Simulation summary

crystal; space group; system; method; remark; result; lab value
Ge2SiN4; No. 160; (0001) plane strained biaxially by +0.75%; PBE0@PBE; -; calculated band-gap energy 3.7 eV; -
SnO; -; isolated sheet, ε_biax = +2.4% in plane; PBE; -; conduction band minimum below the vacuum level 2.5 eV; -
BaPbSn2S4; No. 12; (010) plane strained biaxially by +0.5%; PBEsol0; -; calculated band-gap energy 1.9 eV; -
diamond-structure Si; -; under an applied pressure of 10 GPa; HSE06; -; calculated band-gap energy 1.0 eV; Si (diamond cubic, Fd-3m) at ambient pressure: band gap = 1.12 eV (300 K, absorptance spectroscopy with Tauc analysis)
ScGaN2; R-3m; -0.5% biaxial strain in the (0001) plane; PBEsol; -; "minimum optical phonon frequency ω_min at the Γ point (imaginary modes negative) 138.8 1/cm; average electronic part of the relative permittivity 8.938"; -
AgMnAsS3; No. 9; -; MACE-MPA-0 (machine-learned potential); not the ground state; minimum optical phonon frequency ω_min at the Γ point (imaginary modes negative) 39.32 1/cm; -
Ge2Sc2Te5; No. 164; (0001) plane strained biaxially by -1%; rev-vdW-DF2; -; volume per atom 28 Å3/atom; -
Li2NbTaO6; No. 148; -; SevenNet-l3i5 (machine-learned potential); -; formation energy -2.6 eV per atom; -
HfSnO4; No. 65; constrained to the HfGeO4 lattice; PBEsol; -; calculated lowest direct band-gap energy E_dir 3.353 eV; -
B2 TiCu; -; P4/mmm symmetry prior to optimization; EAM (force field); -; energy difference ΔE with respect to the P-6m2 phase -66.83 meV per atom; -
Ta4Co7Cu; C2/m; +1% biaxial strain in the (100) plane; PBEsol; -; volume per atom 13 Å3/atom; -
Mn3Al; No. 223; -; PBEsol; -; "mass per unit volume 7.125 g/cm³; mean NN distance 2.302 Å; lattice constant a 4.471 Å; avg. NN distance at the Mn site (14 neighbors) 2.598 Å"; -
Ba2ZrTiO6; Fm-3m; +1% uniaxial strain along [001]; PET-OMAD-S (machine-learned potential); -; volume per atom 14 Å3/atom; -
Ni2Si; I4/mmm; on the lattice of Pt2Si; PBEsol; -; "DOS near EF (about ±0.2 eV) 0.661 states/eV per atom; mean magnitude of the group velocity on the Fermi surface 4.712 10⁵ m/s; maximum local spin moment 0.000 μ_B"; -
Ir2CoNi5Si8; Pm; at 6 GPa; r2SCAN; -; DOS near EF (about ±0.4 eV) 0.291 states/eV per atom; -
tetragonal CaTiO3; I4/mcm; -; MACE-MPA-0 (machine-learned potential); -; formation energy -3.3 eV per atom; CaTiO3 (orthorhombic perovskite, Pnma): formation enthalpy = -1660.6 kJ/mol, or -3.4423 eV/atom (298 K)
alpha-Zn3P2; No. 137; uniaxially strained by -3% along [110], zero transverse strain; LDA; doubtful: the gap is so narrow that the bands may be crossed or inverted; calculated band-gap energy 0.1 eV; unstrained Zn3P2 (tetragonal, P42/nmc): band gap = 1.5 eV (direct)
SrTiO3; Imma; -; PBEsol; doubtful; directionally averaged hole effective mass (harmonic mean) 1.471 mₑ; -
GdGa2AlO6; R3; -; HSE06; -; calculated band-gap energy 4.9 eV; -
CoAuSi2; Pmn21; -3.6% uniaxial strain along [100]; PBE; -; "DOS near EF (about ±0.2 eV) 0.375 states/eV per atom; E(ε) − E(0) 5.950 meV per atom; axial stress under uniaxial loading (tensile positive) -3.337 GPa"; -
Ca2ScTaO6; Amm2; -; PBE; doubtful; electron band mass 2.63 mₑ; -
GeSiO4; No. 65; constrained to the ZrSiO4 lattice; MACE-MPA-0 (machine-learned potential); -; "shear modulus (VRH average) 83.18 GPa; Hill Young's modulus EH 179.4 GPa"; -
Ru4GeSi; No. 187; -; PBE; -; volume per atom 14 Å3/atom; -
HfZr3O8; No. 38; applied [001]–[010] shear of +5.4%; PBEsol; doubtful; directionally averaged hole effective mass (harmonic mean) 1.553 mₑ; -
Ba2NiWO6; Fm-3m; -; PBE0; -; calculated band-gap energy 5.0 eV; band gap = 3.2 eV (powder, UV-visible diffuse reflectance)
Au2ClBr; No. 109; -; PBEsol; -; calculated band-gap energy 1.9 eV; -
In5Al3N8; No. 12; (010) plane strained biaxially by +0.5%; SCAN; -; electron band mass 0.16 mₑ; -
NiMoAl10; No. 149; (0001) plane strained biaxially by -1%; PET-MAD-S 1.6 (machine-learned potential); -; "E(ε) − E(0) 2.221 meV per atom; average in-plane stress (tensile positive) -2.571 GPa"; -
Sr3ZrOsO7; I4mm; -; SevenNet-0 (machine-learned potential); -; minimum optical phonon frequency ω_min at the Γ point (imaginary modes negative) 36.77 1/cm; -
Ti3SiC4; P-43m; -; PET-OMat-S (machine-learned potential); -; volume per atom 13 Å3/atom; -
Ca4ZnO5; No. 139; uniaxially strained by +1.6% along [001], zero transverse strain; PBE; -; "E(ε) − E(0) 1.833 meV per atom; axial stress under uniaxial loading (tensile positive) 2.963 GPa"; -
InGaN2; No. 8; uniaxial strain ∥ [001]: -1%; SevenNet-l3i5 (machine-learned potential); -; volume per atom 14 Å3/atom; -